DFT results

| Crystal | Space group | System | lab value | Method | Remark | Result |
|---|---|---|---|---|---|---|
| WSSe | P-3m1 | isolated sheet, 4 ML | - | r2SCAN+rVV10 | - | ionisation energy 5.37 eV |
| chalcopyrite ZnGeP2 | I-42d | (110) surface, 7.8 Å film | - | PET-OMat-S+D3(BJ) (machine-learned potential) | - | surface energy γ 1.03 J/m² |
| Ge<sub>7</sub>C | P-43m | C<sub>i</sub><sup>0</sup>, calculated in a cell of 32 atoms | - | RPBE | - | average DOS within approximately ±0.4 eV of the Fermi level 0.208 states/eV per atom |
| Sc<sub>2</sub>AlN<sub>3</sub> | I4/mmm | - | - | PBEsol | - | cell volume per atom 10.4 Å³/atom |
| ordered Ta<sub>0.5</sub>Nb<sub>0.5</sub>Fe<sub>2</sub>Al | R-3m | (11-20) surface, thickness t = 6.3 Å | - | optB88-vdW | doubtful | electron work function 4.44 eV |
| WP (tungsten phosphide) | I4<sub>1</sub>md | (110) surface, thickness t = 3.4 Å | - | WC | - | average DOS within approximately ±0.2 eV of the Fermi level 1.052 states/eV per atom |
| ordered Al<sub>0.25</sub>Ga<sub>0.75</sub>F<sub>3</sub> | Im-3m | - | - | PET-MAD-S 1.6 (machine-learned potential) | - | cell volume per atom 12.9 Å³/atom |
| MgZn<sub>2</sub>O<sub>3</sub> | Cm | Cd<sub>Zn</sub> (site 2 of 4), on 1 of 12 sublattice sites | MgZn2O3 (alloy, P63mc): band gap 3.99 eV (film, optical transmission) | LDA | - | calculated maximum gap around the Fermi energy 1.300 eV; calculated gap between the highest occupied and lowest unoccupied levels 1.300 eV |
| ordered LiZnAs<sub>0.75</sub>P<sub>0.25</sub> | P-43m | - | - | PBE | - | ρ<sub>calc</sub> 4.372 g cm⁻³; mean nearest-neighbour (NN) spacing 2.537 angstrom; unit-cell edge length a 5.915 angstrom; mean P–neighbor distance (8 nearest neighbors) 2.527 angstrom; mean As–neighbor distance (8 nearest neighbors) 2.573 angstrom |
| In<sub>2</sub>Ga<sub>3</sub>As<sub>3</sub>N<sub>2</sub> | C2 | - | - | r2SCAN | - | formation energy per atom -0.28 eV/atom |
| NiO (nickel oxide) | Fm-3m | (110) surface, thickness t = 7.2 Å | - | rigid-ion Morse (force field) | - | surface energy γ 2.07 J/m² |
| W4Ag | Fmmm | (010) surface, 4.5 Å film | - | PBE | - | electron work function 4.47 eV |
| Ti<sub>2</sub>HfCN<sub>2</sub> | P3m1 | V<sub>Ti</sub><sup>0</sup> (next to 3 C and 3 N), 24-atom simulation cell, with respect to the elemental phases | - | PET-OMat-S (machine-learned potential) | - | defect formation energy 5.35 eV |
| Pb2SeTe | P4/mmm | - | PbSe0.5Te0.5 (alloy, Fm-3m): band gap 0.3 eV (300 K, optical gap) | r2SCAN | - | calculated E<sub>g</sub> 0.43 eV |
| MoP<sub>2</sub> (molybdenum diphosphide) | C2/m | (100) surface, thickness t = 11.1 Å | - | PBEsol | - | mean nearest-neighbour (NN) spacing 2.396 angstrom; geometric slab thickness excluding atomic radii 9.290 angstrom; minimum interatomic distance 2.237 angstrom |
| GeCSi<sub>6</sub> | Cm | (010) surface, thickness t = 5.6 Å | - | PBEsol | - | average DOS within approximately ±0.2 eV of the Fermi level 0.252 states/eV per atom |